Formula & Space group & System & Functional & Remark & Enthalpy of formation [eV atom⁻¹] & experiment \\
\hline
YAgSe2 & P-3m1 & - & mBEEF & doubtful: it includes the strain energy of another functional's geometry & -1.32 & - \\
Al$_2$CoTi & R$\bar{3}$m, rhombohedral & - & WC & doubtful: it includes the strain energy of another functional's geometry & -0.16 & - \\
Sn2GeTe2Se2 & C2/m & - & LDA & - & -0.18 & - \\
FeCo4Ni4 & I4/mmm & - & LDA & doubtful: it includes the strain energy of another functional's geometry & 0.02 & - \\
FMnS$_5$ & P1, triclinic & nanosheet, 1 layer thick & rVV10 & - & -0.49 & - \\
Ba$_2$Bi$_2$O$_2$Te$_3$ & C2/m, monoclinic & - & PBEsol+D3(BJ) & doubtful: it includes the strain energy of another functional's geometry & -1.43 & - \\
HfNiGe & Pnma & - & r2SCAN+rVV10 & doubtful: it includes the strain energy of another functional's geometry & -0.79 & - \\
HfNi$_2$Si$_2$ & I4/mmm, tetragonal & - & PET-OMat-S (machine-learned potential) & - & -0.76 & - \\
BeHgMgS$_3$ & P3m1, trigonal & - & PBEsol+D3 & doubtful: it includes the strain energy of another functional's geometry & -0.84 & - \\
CaPd2PAs & I4mm & - & r2SCAN+D3(BJ) & - & -0.89 & - \\
Ag$_2$CuO & C2/m, monoclinic & - & MACE-MPA-0 (machine-learned potential) & - & -0.14 & - \\
ordered Na$_{0.5}$Li$_{0.5}$O & P6$_3$/mmc, hexagonal & - & HSE06 & - & -1.28 & - \\
Ni$_2$PdSc$_4$Zn & R$\bar{3}$m, rhombohedral & - & PET-OMat-S (machine-learned potential) & - & -0.55 & - \\
Ge$_2$Hf$_2$Ni & C2/m, monoclinic & - & HSE06 & doubtful: it includes the strain energy of another functional's geometry & -0.78 & - \\
Ca$_2$Nb$_2$O$_7$ & C2/m, monoclinic & - & r2SCAN & - & -3.17 & Ca2Nb2O7 (P21): formation enthalpy = -3346 kJ/mol (298.15 K) \\
Cu$_3$SbTe$_4$ & Pmn2$_1$, orthorhombic & - & HSE06 & doubtful: it includes the strain energy of another functional's geometry & -0.14 & - \\
Ba$_2$Rh$_2$Zn & R$\bar{3}$m, rhombohedral & - & GAM & doubtful: it includes the strain energy of another functional's geometry & -0.03 & - \\
NbRh & P2$_1$/m, monoclinic & - & LDA & doubtful: it includes the strain energy of another functional's geometry & -0.37 & - \\
Sc2IrAl & P4/mmm & - & r2SCAN+rVV10 & doubtful: it includes the strain energy of another functional's geometry & -0.83 & - \\
AgMgSn & F$\bar{4}$3m, cubic & - & r2SCAN+SOC & doubtful: it includes the strain energy of another functional's geometry & -0.16 & - \\
Mo$_2$Ta$_2$W & Fmm2, orthorhombic & - & PET-MAD-S 1.6 (machine-learned potential) & - & -0.07 & - \\
Ti4AuAsN2 & P-6m2 & - & rev-vdW-DF2 & doubtful: it includes the strain energy of another functional's geometry & -1.33 & - \\
InGa2NAs2 & Imm2 & - & OFR2 & doubtful: it includes the strain energy of another functional's geometry & -0.19 & - \\
AsPt$_2$SnSr & P2$_1$/m, monoclinic & - & PBEsol & - & -0.78 & - \\
F$_4$H$_2$HfK$_2$ & Amm2, orthorhombic & - & r2SCAN & - & -2.61 & - \\
FeMnMo$_2$V$_4$ & Pmm2, orthorhombic & - & r2SCAN & - & -0.06 & - \\
AuBa$_2$Cu & Amm2, orthorhombic & - & HSE06 & doubtful: it includes the strain energy of another functional's geometry & -0.36 & - \\
AlNNbTi & P$\bar{6}$m2, hexagonal & - & PBEsol & - & -1.08 & - \\
AsNaS$_2$ & C2/c, monoclinic & - & vdW-DF2 & doubtful: it includes the strain energy of another functional's geometry & -0.72 & - \\
FePt2 & P-62m & - & PBEsol & - & -0.16 & - \\
Co$_2$Ni$_3$Pt$_4$ & C2/m, monoclinic & - & PBEsol & - & -0.04 & - \\
IrRuS$_4$ & P2$_1$/c, monoclinic & - & MACE-MPA-0 (machine-learned potential) & - & -0.47 & - \\